Calculated properties

With DFT (PBE), we obtain for cubic Cl₃Fe (Pm-3m, cubic) a net spin moment of 0.00 μ_B/atom.
With DFT (PBEsol), we obtain for rhombohedral LiNaO₆Ta₂ (R3, rhombohedral) (+3% axial strain along [1-100] at fixed cross-section) a mean nearest-neighbor separation of 1.995 Å, a shortest O–X distance (X in the first shell) of 1.918 Å and a maximum distance from O to its first-shell neighbors of 2.365 Å.
With MACE-MPA-0 (machine-learned potential), we obtain for monoclinic O₅TaV (Pm, monoclinic) a mean atomic volume of 13.2 Å³/atom. Experimentally, O5TaV (Pnma) has a volume of 16.19 Å³/atom (diffraction).
With HSE06 hybrid DFT, we obtain for half-Heusler PtSbSc a computed E_g^dir of 1.144 eV.